First-principles data

L10 CoPd, ε_biax = +2% in the (001) plane by vdW-DF → average DOS within approximately ±0.2 eV of the Fermi level 1.400 states/eV per atom, Fermi velocity averaged over the Fermi surface 2.913 10⁵ m/s, near-EF spin polarization -82.38 %, maximum spin magnetic moment on a single atom 1.875 μB; vs measured: unstrained CoPd (alloy, Fm-3m): ordered moment 2 μB (for Co, neutron diffuse scattering)
HfNiGe in F4̄3m, No. 216 by GW (G0W0@LDA) → calculated direct band gap 1.739 eV
KAgBr2 in P-3m1 by LAK → electron band mass 0.33 m0
Ni₃Au₃Sn₂ in R3̄m, No. 166, ε_biax = +1.5% in the (112̄0) plane by GGA-PBEsol → unit cell dimension c 23.97 Å, density 13.07 g/cm^3, average nearest-neighbor distance 2.591 Å, minimum first-shell distance around Sn 2.484 Å, maximum distance from Sn to its first-shell neighbors 2.941 Å, strain perpendicular to the (112̄0) plane -2.218 %
Rh₅Ga₂As in Pbam, No. 55, ε_biax = +0.5% in the (100) plane by GGA-PBEsol → unit cell dimension a 5.352 Å, lattice parameter b 10.18 Å, unit cell dimension c 4.044 Å, density 10.98 g/cm^3, average nearest-neighbor distance 2.461 Å, minimum first-shell distance around Ga 2.475 Å
bromargyrite (AgBr), external pressure of 4 GPa by PBEsol+D3 → average volume per atom 21 Å³ per atom; vs measured: AgBr (Fm-3m) at ambient pressure: volume 24.07 Å³/atom (diffraction)
MoAg in Cmmm, No. 65, under uniaxial strain of +3% in the [100] direction by GGA-PBEsol → maximum distance from Ag to its first-shell neighbors 3.453 Å
TaRuCo₂ in P4/mmm, No. 123 by GGA-PBE → heat of formation -0.2 eV atom⁻¹
4H-SrMnO₃ by LAK (remark: not the ground state; doubtful: it includes the strain energy of another functional's geometry) → ΔE (vs. C2221 phase) 2.38 meV atom⁻¹
FeCoPd in Imm2, No. 44 by revTPSS (remark: doubtful: it includes the strain energy of another functional's geometry) → heat of formation 0.1 eV atom⁻¹
K₂RbBiI₆ in Fm3̄m, No. 225 by PBEsol0 → calculated band gap Eg 4.2 eV
FeCo2Pd in P4mm by GGA-PBE → density 9.401 g/cm^3, average nearest-neighbor distance 2.503 Å, unit cell dimension a 2.636 Å, unit cell dimension c 7.120 Å, average Fe-site bond length (13 nearest neighbors) 2.667 Å